Simulation summary

r2SCAN meta-GGA gives RuRhIn₂ in #225 (no spin) an average volume per atom of 16.4 A^3/atom.
DFT (PBE) gives BaMnSbF in #166 an average volume per atom of 26.1 A^3/atom.
r2SCAN meta-GGA predicts that MgI₂O₈ in #2 has an average volume per atom of 12.3 A^3/atom.
rev-vdW-DF2 gives LiSbS₂ in #15 an average volume per atom of 20.8 A^3/atom.
r2SCAN meta-GGA predicts that Li₂RhF₇ in #84 has an average volume per atom of 15.7 A^3/atom.
r²SCAN+rVV10 gives KAg₂FeV₂O₈ in #164 an average volume per atom of 13.1 A^3/atom.
r2SCAN meta-GGA predicts that Cs₂AuAlAs₂ in #72 has an average volume per atom of 31.9 A^3/atom.
r²SCAN+rVV10 gives V₂Mo₂O₁₁ in #2 an average volume per atom of 13.2 A^3/atom.
DFT (PBE) gives elemental silicon (Si) in #122 (no spin) an average volume per atom of 20.1 A^3/atom. When Si (Fd-3m) is measured, the volume is 20.02 Å³/atom (298 K, diffraction).
DFT (PBEsol) predicts that clinopyroxene NaMnGe₂O₆ has an average volume per atom of 11.6 A^3/atom.
r²SCAN+U predicts that NiCoGeO₄ in #74 has an average volume per atom of 10.3 A^3/atom.
r2SCAN meta-GGA predicts that MoReSi₄ in #123 has an average volume per atom of 13.2 A^3/atom.
r²SCAN+U predicts that manganese trifluoride (MnF₃) in #74 has an average volume per atom of 13.8 A^3/atom. Measurements on MnF3 (C2/c) find a volume of 12.55 Å³/atom (diffraction).
r2SCAN meta-GGA gives LiHgMoO₄ in #2 an average volume per atom of 15.3 A^3/atom.
PBE0 gives Li2BeGeO4 in I-4 an average volume per atom of 9.3 A^3/atom.
r2SCAN meta-GGA gives Li₆BeN₃ in #166 an average volume per atom of 9.3 A^3/atom.
r²SCAN+rVV10 predicts that Cs₂SiSb₂ in #72 has an average volume per atom of 42.1 A^3/atom.
r²SCAN+U predicts that MnPd2F6 in P2 has an average volume per atom of 13.4 A^3/atom.
DFT (PBE) predicts that KMgSb in #129 has an average volume per atom of 32.6 A^3/atom. In the lab, KMgSb (P4/nmm) shows a volume of 31.65 Å³/atom (diffraction).
r2SCAN meta-GGA predicts that LuHfB8 in Cmmm has an average volume per atom of 9.5 A^3/atom.
r2SCAN meta-GGA predicts that Li₃MgNi₄O₈ in #166 has an average volume per atom of 8.6 A^3/atom.
r2SCAN meta-GGA gives Na₃FeN₂ in #136 an average volume per atom of 16.8 A^3/atom.
r2SCAN meta-GGA predicts that beta-sodium azide has an average volume per atom of 14.3 A^3/atom.
r²SCAN+rVV10 gives Th₃Si₄I₂ in #164 an average volume per atom of 26.3 A^3/atom.
r2SCAN meta-GGA predicts that LiLaCu2O4 in P42/mmc has an average volume per atom of 11.8 A^3/atom.
DFT (PBE) gives Pt₃Sn in #139 an average volume per atom of 16.8 A^3/atom. In experiments on Pt3Sn (Pm-3m), the volume is 16.00 Å³/atom (diffraction).
DFT (PBE) predicts that Cs₂Fe₂O₃Cl₂ in #155 has an average volume per atom of 28.7 A^3/atom.
DFT (PBE) predicts that MgIn2Cl4 in I-42d has an average volume per atom of 33.0 A^3/atom.
r²SCAN+rVV10 gives Rb3InS3 in C2/m an average volume per atom of 33.2 A^3/atom.
r2SCAN meta-GGA predicts that CuAl2Cl8 in P21/c has an average volume per atom of 27.7 A^3/atom. In experiments on CuAl2Cl8 (P21/c), the volume is 26.95 Å³/atom (293 K, diffraction).
DFT (PBE) predicts that C14 MgCo2 in P63/mmc has an average volume per atom of 13.3 A^3/atom.
r2SCAN meta-GGA predicts that Co₅Au in #129 has an average volume per atom of 12.1 A^3/atom.